DFT results

WPd3 (Fmmm) | r2SCAN | volume 14.8 A^3/atom
Cu2HgSnSe2S2 (Fmm2) | MACE-MPA-0 (machine-learned potential) | volume 23.7 A^3/atom
TiV5W6 (Immm) | r2SCAN | volume 14.6 A^3/atom
ordered HgSe0.2Te0.8 (Cm) | r2SCAN | volume 34.3 A^3/atom
Ba2AuS2Cl (C2/m) | PBEsol (remark: doubtful: the cells may differ in a second way, such as a distortion that only some of them made, so their differences needn't come from the stated change) | volume 32.6 A^3/atom
SrSeO4 (Cmcm) | HSE06 | volume 16.0 A^3/atom; vs observed: SrSeO4 (P21/c): volume 14.52 Å³/atom (diffraction)
CaMn2Bi2 (P2_1/m) | r2SCAN (remark: not the ground state) | volume 26.1 A^3/atom
HfTiAg10 (I4/mmm) | SevenNet-0 (machine-learned potential) | volume 18.3 A^3/atom